Computed values

hexagonal VMoS$_{2}$Se$_{2}$ (space group P$\bar{6}$m2, no. 187) | r²SCAN+rVV10 | formation energy per atom -0.93 eV/atom
tetragonal Al$_{2}$TeSe$_{4}$ (space group I4/m, no. 87), under biaxial strain of -1% in the (001) plane | PET-MAD-S 1.6 (machine-learned potential) | energy relative to the unstrained structure 0.682 meV per atom | avg. in-plane stress (+ = tension) -0.412 GPa
tetragonal NiPdAu$_{2}$In$_{8}$ (space group I4/mmm, no. 139) | BEEF-vdW | formation energy per atom -0.20 eV/atom
orthorhombic In$_{2}$Ga$_{2}$As$_{3}$Sb (space group Amm2, no. 38) | HSE06 | V/N 27.2 Å³/atom
Cr7Al2 (space group P-3m1) | PBEsol | electronic density of states near the Fermi level (within about 0.2 eV) 0.777 states/eV per atom | arithmetic mean of the Voigt and Reuss shear moduli 102.4 GPa | Hill-averaged Young's modulus 266.9 GPa | c$_{11}$ 366.4 GPa | c$_{12}$ 174.7 GPa | c$_{13}$ 134.8 GPa
WRh2Al3 (space group P4/mmm) | optPBE-vdW | electronic density of states near the Fermi level (within about 0.2 eV) 0.651 states/eV per atom
orthorhombic HfTi$_{2}$Si$_{6}$ (space group C222, no. 21) | r2SCAN | electrical resistivity at 300 K 15.4 micro-ohm cm
rhombohedral Ba$_{2}$AuO$_{2}$Cl (space group R$\bar{3}$m, no. 166), under biaxial strain of -1% in the (11$\bar{2}$0) plane | MACE-MPA-0 (machine-learned potential) | energy relative to the unstrained structure 0.960 meV per atom | avg. in-plane stress (+ = tension) -0.565 GPa
trigonal RhSrNaF₆ (space group P312) | PET-MAD-S 1.6 (machine-learned potential) (remark: without LO-TO splitting) | highest phonon wavenumber at q = 0 (without LO–TO splitting) 524 cm-1
Zr2InN (space group R-3m) | RPA@r²SCAN | formation energy per atom -1.13 eV/atom
cubic MgZrIrNi (space group F$\bar{4}$3m, no. 216) | r2SCAN | formation energy per atom -0.58 eV/atom
cubic In$_{2}$Ge$_{2}$S$_{7}$ (space group Fd$\bar{3}$m, no. 227) | vdW-DF2 | formation energy per atom -0.18 eV/atom
rhombohedral InGeTe$_{2}$ (space group R$\bar{3}$m, no. 166), under uniaxial strain of +0.5% in the [1$\bar{1}$00] direction | r2SCAN | mean transverse strain ε$_{trans}$ -0.164 %
trigonal Ta$_{4}$NbMoC$_{3}$ (space group P3m1, no. 156) | MACE-MPA-0 (machine-learned potential) | bulk modulus K 271 GPa
cubic Ta$_{3}$Ru (space group Pm$\bar{3}$n, no. 223) | OFR2 | electronic density of states near the Fermi level (within about 0.2 eV) 0.629 states/eV per atom
TiNbNi2Zn2 (space group P-3m1), at 10 GPa | HSE06 | computed VBM–CBM gap 0.00 eV
rhombohedral WTi$_{2}$VC$_{4}$ (space group R3m, no. 160) | PBEsol | c$_{33}$ 543.0 GPa | c$_{44}$ 230.6 GPa | Hill-averaged Poisson ratio 0.223 | longitudinal sound velocity v$_{l}$ (polycrystalline) 8.535 km/s | transverse sound velocity v$_{t}$ of the polycrystalline aggregate 5.097 km/s | Debye characteristic temperature from elastic data 788.1 K
SrCaLa4In2N2 (space group I4/mmm), +2.4% uniaxial strain along [110] | r2SCAN (remark: without LO-TO splitting) | highest phonon wavenumber at q = 0 (without LO–TO splitting) 384 cm-1
AlB2-type CaSi2 (space group P6/mmm), at 2.5 GPa | MACE-MPA-0 (machine-learned potential) | lowest zone-center optical phonon frequency (negative if imaginary) -40.71 cm-1
tetragonal Sc$_{3}$CoPd$_{2}$ (space group P4/mmm, no. 123) | SevenNet-0 (machine-learned potential) | arithmetic mean of the Voigt and Reuss shear moduli 15.80 GPa | Hill-averaged Young's modulus 45.35 GPa | c$_{11}$ 128.7 GPa | c$_{12}$ 104.9 GPa | c$_{13}$ 113.1 GPa | c$_{33}$ 133.4 GPa
orthorhombic Rb$_{2}$K$_{2}$SrCa$_{3}$Sb$_{4}$ (space group Fmm2, no. 42) | LDA | computed VBM–CBM gap 1.28 eV
orthorhombic ordered Hf$_{0.25}$Zr$_{0.75}$C (space group Cmmm, no. 65) | r²SCAN-L | formation energy per atom -1.05 eV/atom
Cd4SnTe5 (space group Imm2) | r²SCAN+D3(BJ) | formation energy per atom -0.39 eV/atom
tetragonal K$_{2}$Mg$_{2}$PAs (space group P4mm, no. 99) | PBEsol | computed direct gap E$_{g}$,dir 1.487 eV
monoclinic Ta$_{2}$WNbC$_{2}$ (space group Pm, no. 6) | v2-sregTM | electronic density of states near the Fermi level (within about 0.2 eV) 0.363 states/eV per atom
cubic ordered Cd$_{0.75}$Zn$_{0.25}$O (space group P$\bar{4}$3m, no. 215) | PET-MAD-S 1.6 (machine-learned potential) | orientation-averaged phonon thermal conductivity at room temperature 11.14 W/(m K) | directionally averaged lattice thermal conductivity at room temperature without isotope scattering 11.55 W/(m K)
tetragonal CaCo$_{2}$Si$_{2}$ (space group I4/mmm, no. 139) | PBEsol | lowest zone-center optical phonon frequency (negative if imaginary) 217.0 cm-1
HfNb3C2N2 (space group Pmmm) | PBEsol (remark: without LO-TO splitting) | highest phonon wavenumber at q = 0 (without LO–TO splitting) 665 cm-1
Mn3Al (space group Fm-3m) | r2SCAN (remark: not the ground state; doubtful) | electronic density of states near the Fermi level (within about 0.2 eV) 0.499 states/eV per atom | spin polarization near the Fermi level 38.73 % | maximum site-projected spin moment 3.407 μ_B
trigonal Ta$_{4}$Al$_{2}$CN (space group P$\bar{3}$m1, no. 164) | PBEsol | electrical resistivity at 300 K 19.5 micro-ohm cm
rhombohedral InTe (space group R3m, no. 160) | rev-vdW-DF2 (remark: without LO-TO splitting) | highest phonon wavenumber at q = 0 (without LO–TO splitting) 196 cm-1
cubic V (space group Im$\bar{3}$m, no. 229) | HSE12 | computed VBM–CBM gap 0.00 eV; vs measured: band gap = 0 eV (a metal, no gap)